DFT results

ordered CaCu<sub>2</sub>Si<sub>0.5</sub>Ge<sub>0.5</sub> (P-3m1, trigonal) by r²SCAN → cell length a 4.109 angstrom, unit-cell edge length c 9.887 angstrom
SrLa2HfO6 (R3) by r²SCAN → cell length a 6.015 angstrom, unit-cell edge length c 15.21 angstrom
D019 MoCo3 (P63/mmc), As substituting for Mo, 1 in 6 by AM05 → DOS near E<sub>F</sub> (about ±0.4 eV) 1.061 states/eV per atom, near-E<sub>F</sub> spin polarization -3.60 %, cell spin magnetic moment 4.109 Bohr magnetons, largest on-site spin moment 0.279 Bohr magnetons
La<sub>3</sub>In<sub>2</sub>Ga (P-3m1, trigonal), (10-10) face, 14.1 Å thick film by HSE06 → DOS near E<sub>F</sub> (about ±0.2 eV) 0.386 states/eV per atom
Au<sub>8</sub>Ga<sub>2</sub>Sb (C2/m, monoclinic) by GGA-PBEsol → cell length a 16.20 angstrom, lattice constant b 3.846 angstrom, unit-cell edge length c 6.522 angstrom, ρ 15.63 g/cm^3, mean nearest-neighbour (NN) spacing 2.711 angstrom, lattice angle β of the conventional cell 106.2 deg
InGaSe3 (P21/m), sheet, 4 layers by r2SCAN+D3(BJ) → ionisation energy 6.24 eV
TaNbIn (I4mm), Pb substituting for In, 1 in 9 by r2SCAN+SOC → DOS near E<sub>F</sub> (about ±0.4 eV) 0.693 states/eV per atom
Nb<sub>6</sub>NiCu (I4/mmm, tetragonal), (1 0 0) face, 11.6 Å thick film by WC → workfunction 4.02 eV
ZrTaSi<sub>2</sub>C<sub>4</sub> (P1, triclinic) by SevenNet-l3i5 (machine-learned potential) → volume per atom 12.6 Å³ per atom
Sc2ZrZn (P4/mmm), neutral Zn vacancy, 32-atom cell by GGA-PBEsol → DOS near E<sub>F</sub> (about ±0.4 eV) 1.086 states/eV per atom
Mg6Ga5Al (Immm), (001) surface, 6.4 Å film by HSE06 (remark: doubtful) → DOS near E<sub>F</sub> (about ±0.2 eV) 0.274 states/eV per atom
HfZrN (P3m1), (11-20) surface, 11.3 Å film by HSE06 (remark: doubtful: it includes the strain energy of another functional's geometry) → surface energy σ 2.19 J/m^2
Y<sub>8</sub>PTe<sub>4</sub>Se<sub>3</sub> (R-3m, rhombohedral), neutral yttrium vacancy defect (next to 3 Se and 3 Te), 32-atom host supercell by r2SCAN+SOC → DOS near E<sub>F</sub> (about ±0.4 eV) 0.391 states/eV per atom
Zn2HfO4 (C2/m), S substituting for O (3-fold site), 1 in 20 by HSE06 → theoretical largest spacing between adjacent energy levels near the Fermi level 4.105 eV, theoretical HOMO-LUMO gap 4.105 eV
Nb<sub>3</sub>Si<sub>2</sub> (P4/mbm, tetragonal), (1 0 0) face, 10.1 Å thick film by PET-OMAD-S (machine-learned potential) → surface energy σ 2.58 J/m^2
Zr<sub>2</sub>Ni<sub>3</sub>CuGa<sub>2</sub> (P3m1, trigonal), (11-20) face, 10.2 Å thick film by GGA-PBEsol → workfunction 4.40 eV
Ti2CrIr (Fm-3m) by r²SCAN → net spin moment 0.21 Bohr magnetons per atom
Sc2GaTe (Cmcm) by MS0 → DOS near E<sub>F</sub> (about ±0.2 eV) 0.660 states/eV per atom
Fe2Ir3RhPt3 (Cm) by HSE06 (remark: not the ground state) → theoretical energy band gap 0.00 eV
CdSnO<sub>3</sub> (R3c, rhombohedral), neutral tin antisite on the cadmium site, 40-atom host supercell by GGA-PBEsol → theoretical largest spacing between adjacent energy levels near the Fermi level 0.483 eV, theoretical HOMO-LUMO gap 0.000 eV [lab value: undoped CdSnO3 (perovskite): band gap = 3.0 eV]
Sr<sub>2</sub>ZrAlO<sub>6</sub> (Fm-3m, cubic), neutral strontium antisite on the zirconium site, 40-atom host supercell by r²SCAN → DOS near E<sub>F</sub> (about ±0.4 eV) 0.632 states/eV per atom
BaCu4As2 (R-3m) by GGA-PBEsol → cell length a 4.165 angstrom, unit-cell edge length c 24.50 angstrom [lab value: a = 4.234, c = 24.475 Å (diffraction)]
beta-Ni<sub>2</sub>P<sub>2</sub>O<sub>7</sub> by r2SCAN+rVV10 (remark: not the ground state) → largest on-site spin moment 1.738 Bohr magnetons
La<sub>5</sub>Zn<sub>2</sub>Sn (I4/mcm, tetragonal), neutral tin antisite on the zinc site, 32-atom host supercell by HSEsol → DOS near E<sub>F</sub> (about ±0.4 eV) 0.869 states/eV per atom
Al<sub>6</sub>AsP<sub>5</sub> (Cm, monoclinic) by GGA-PBEsol → relative permittivity ε<sub>r</sub> (electronic contribution, averaged over directions) 8.519, directionally averaged long-wavelength refractive index 2.919
TiTa<sub>6</sub>Nb<sub>2</sub> (P-3m1, trigonal), (10-10) face, 8.0 Å thick film by HSE06 (remark: doubtful: it includes the strain energy of another functional's geometry) → surface energy σ 2.79 J/m^2
TiPtS3Se (Cm), neutral S vacancy (site 1 of 3), 36-atom cell, from the pure elements by HSE06+D3(BJ) (remark: doubtful: it includes the strain energy of another functional's geometry) → defect formation energy 1.81 eV
Sc<sub>6</sub>PTe<sub>3</sub>Se<sub>2</sub> (C2/m, monoclinic), molybdenum atom occupying a scandium lattice site (site 2 of 2), 1 out of 18 by HSEsol → DOS near E<sub>F</sub> (about ±0.4 eV) 0.309 states/eV per atom
NaH2I (P21/m), Ca substituting for Na, 25% Ca by HSE06+D3(BJ) (remark: doubtful: the run may have ended in a false, metastable or unconverged electronic or spin state) → theoretical largest spacing between adjacent energy levels near the Fermi level 3.763 eV, theoretical HOMO-LUMO gap 0.000 eV, cell spin magnetic moment 0.500 Bohr magnetons, largest on-site spin moment 0.103 Bohr magnetons
ordered InP<sub>0.5</sub>As<sub>0.25</sub>Sb<sub>0.25</sub> (P3m1, trigonal), neutral indium vacancy defect (next to 3 P and 1 Sb), 32-atom host supercell by GGA-PBEsol (remark: doubtful: the moment doesn't fit the electron count, so bands are partly filled on this k-mesh) → theoretical HOMO-LUMO gap 0.000 eV
Sc<sub>4</sub>CP<sub>2</sub> (Pbam, orthorhombic), (0 1 0) face, 15.5 Å thick film by GGA-PBEsol → workfunction 2.90 eV
Y<sub>3</sub>Cu<sub>2</sub> (Cmmm, orthorhombic), (1 1 0) face, 12.7 Å thick film by GGA-PBEsol → workfunction 3.27 eV